DFT results

r2SCAN gives LiRhF6 (0001) [R-3] (a half layer of Li termination above 3 F, from the bulk band edges) an E_vac − E_VBM of 9.06 eV. HSE06 gives the (110) surface of Cu2HgSiTe2Se2 [C2] (ending in half a plane of Hg over Se, from the bulk band edges) an E_vac − E_VBM of 4.97 eV. HSE06 predicts that Sr2MnTeO6 (0 0 1) [I4/m] (a half layer of Sr termination above O, from the bulk band edges) has an E_vac − E_VBM of 3.60 eV. HSE06 gives the (1 0 0) surface of CrBr2 (chromium dibromide) [C2/m] (Br termination above Cr, from the bulk band edges) an E_vac − E_VBM of 6.77 eV. HSE06 gives the (0 0 1) surface of BiTaO4 (bismuth tantalate) [P-1] (O termination above Bi, O, O, Ta and O, from the bulk band edges) an E_vac − E_VBM of 6.82 eV. HSE06 gives the (101) surface of K2H7P3O9 [P-1] (ending in HO (out of HO3) over half a plane of H, PO, H, 2 O, half a plane of H, 2 O (out of HO3) and K, from the bulk band edges) an E_vac − E_VBM of 8.44 eV. HSE06 predicts that the (100) surface of Ba2MgSi2O7 [P-421m] (ending in O over Ba, from the bulk band edges) has an E_vac − E_VBM of 7.52 eV. In the lab, CeO2 (Fm-3m) shows an ionisation energy of 7.7 eV (film, (111) face, photoelectron spectroscopy). r2SCAN predicts that the (1 1 0) surface of ceria (cerium dioxide) [Fm-3m] (a half layer of CeO2 termination above CeO2, from the bulk band edges) has an E_vac − E_VBM of 5.90 eV. r2SCAN predicts that the (010) surface of CuMgVO4 [Cmcm] (ending in 2 O over Cu, from the bulk band edges) has an E_vac − E_VBM of 5.82 eV. HSE06 gives LuCu2O4 (1 1 1) [C2/c] (Cu termination above O, from the bulk band edges) an E_vac − E_VBM of 6.11 eV. HSE06 gives Ba5Sb3 (0001) [P63/mcm] (a half layer of Ba termination above Ba3Sb3, from the bulk band edges) an E_vac − E_VBM of 2.00 eV. r2SCAN gives Ca4Al2Si2O11 (1 0 0) [C2] (Ca termination above a half layer of O and O, from the bulk band edges) an E_vac − E_VBM of 5.84 eV. r2SCAN predicts that Sr2Sn (0 0 1) [Pnma] (Sr termination above Sn, from the bulk band edges) has an E_vac − E_VBM of 2.54 eV. r²SCAN+rVV10 predicts that vacancy-ordered double perovskite rubidium hexaiodoplatinate (1 1 1) (RbI3 termination above Pt, from the bulk band edges) has an E_vac − E_VBM of 5.59 eV. r²SCAN+rVV10 gives the (110) surface of Ca5Sb2As2 [Cmce] (ending in half a plane of Ca over Ca and Sb, from the bulk band edges) an E_vac − E_VBM of 3.51 eV. HSE06 predicts that BaLa2ZnO5 (1 0 2) [I4/mcm] (La termination above O, from the bulk band edges) has an E_vac − E_VBM of 4.75 eV. HSE06 gives In3AlSb4 (2 1 0) [P-43m] (Sb termination above 2 In, from the bulk band edges) an E_vac − E_VBM of 4.53 eV. HSE06 predicts that the (11-20) surface of MgHfO3 (magnesium hafnate) [R3c] (O termination above 2 O, from the bulk band edges) has an E_vac − E_VBM of 8.38 eV. HSE06 predicts that the (01-12) surface of CaNi(CO3)2 [R-3] (ending in C over O, from the bulk band edges) has an E_vac − E_VBM of 8.27 eV. r2SCAN gives Bi4V2O11 (1 1 1) [Cm] (a half layer of O termination above Bi and Bi, from the bulk band edges) an E_vac − E_VBM of 5.71 eV. HSE06 predicts that the (010) surface of MgZn2O3 [Cc] (ending in MgZnO2 over MgZnO2, from the bulk band edges) has an E_vac − E_VBM of 6.62 eV. HSE06 gives the (001) surface of Sr3Si4P6 [P21/m] (ending in 2 P over Sr, from the bulk band edges) an E_vac − E_VBM of 4.90 eV. r2SCAN gives LaNb3O9 (0 0 1) [P21/m] (2 O termination above La, from the bulk band edges) an E_vac − E_VBM of 6.58 eV. HSE06 predicts that SnV4O12 (1 0 0) [C2] (2 O (out of 3 O) termination above O, O, V, V, O (out of 3 O) and O, from the bulk band edges) has an E_vac − E_VBM of 10.48 eV. HSE06 gives the (0 1 0) surface of RbCaBr3 (rubidium calcium bromide) [Pnma] (RbBr termination above Br, from the bulk band edges) an E_vac − E_VBM of 6.77 eV. HSE06 gives the (010) surface of Sr2BiInSe5 [Cmc21] (ending in Se over Se, from the bulk band edges) an E_vac − E_VBM of 6.12 eV. HSE06 predicts that ternary skutterudite Rh2Ge3Se3 (01-12) (a half layer of Rh4Ge2Se2 termination above 2 Se, from the bulk band edges) has an E_vac − E_VBM of 4.70 eV. r2SCAN gives stannite copper manganese tin selenide (1 1 0) [I-42m] (Cu2Se2 termination above MnSnSe2, from the bulk band edges) an E_vac − E_VBM of 5.48 eV. HSE06 predicts that BaLaCuS3 (0 0 1) [Pnma] (Ba termination above S, from the bulk band edges) has an E_vac − E_VBM of 4.03 eV. HSE06 predicts that the (1 1 -1) surface of PdSO4 (palladium(II) sulfate) [C2/c] (O termination above SO, from the bulk band edges) has an E_vac − E_VBM of 8.43 eV. HSE06 predicts that the (100) surface of GaCrTaO6 [P42nm] (ending in 3 O over GaCrTa, from the bulk band edges) has an E_vac − E_VBM of 7.50 eV. HSE06 predicts that SrBiMnFeO6 (11-20) [R3] (2 O termination above O, from the bulk band edges) has an E_vac − E_VBM of 7.02 eV.